InAl2N3 (space group Immm), constrained to the GaAl2N3 lattice
functional: HSE06@PBE
calculated energy gap: 4.4 eV

InGa3Se3S (space group P3m1), under 6 GPa
functional: HSE06@PBE
calculated energy gap: 1.3 eV

zinc metavanadate (space group C2), ε_biax = +2.4% in the (001) plane, all other strains zero
functional: r2SCAN meta-GGA
remark: doubtful: this method may have relaxed the cell to another structure than the given one
calculated energy gap: 2.7 eV
lab value: unstrained ZnV2O6 (C2/m): band gap 2.09 eV (powder, diffuse reflectance)

gahnite (zinc aluminate), -2.4% (001) biaxial strain
functional: DFT-LDA
calculated energy gap: 4.3 eV

Sc7InN8 (space group P2/m)
functional: SCAN
calculated energy gap: 0.8 eV

BiTaS2Se2 (space group Cm), uniaxial strain ∥ [010]: +1.5%
functional: DFT (PBE)
calculated energy gap: 0.0 eV

AlGe2TaO6 (space group P4/mmm)
functional: DFT (PBE)
calculated energy gap: 1.2 eV

cubic lead hafnate
functional: DFT (PBEsol)
calculated energy gap: 2.3 eV
lab value: PbHfO3 (perovskite, Pbam): band gap 3.4 eV (optical measurement)

PbSrTi2O6 (space group Pmm2)
functional: PBEsol0
calculated energy gap: 4.6 eV
lab value: Pb0.5Sr0.5TiO3 (alloy): optical gap 3.55 eV (film)

LiCuS (space group F-43m)
functional: HSE06 hybrid DFT
calculated energy gap: 2.4 eV
lab value: LiCuS (phase not stated): optical gap 2.0 eV (assuming indirect transition, sputtered film, optical transmission and reflection)

WMoSe4, free-standing 2D crystal, biaxial in-plane strain ε = +2%
functional: GLLB-SC
calculated energy gap: 1.7 eV

HfZrGe2O8 (space group P2), +0.5% (100) biaxial strain
functional: r2SCAN meta-GGA
calculated energy gap: 4.2 eV

cadmium(II) fluoride, free-standing 2D crystal
functional: HSE06 hybrid DFT
calculated energy gap: 5.9 eV

MgSnO2 (space group P4/mmm), constrained to the MgCoO2 lattice
functional: DFT (PBEsol)
calculated energy gap: 0.0 eV

gallium(III) nitride
functional: DFT (PBE)
calculated energy gap: 2.0 eV
lab value: band gap 3.36 eV (hexagonal, 300 K)

LiBeN (space group P21/c)
functional: vdW-DF2
calculated energy gap: 2.9 eV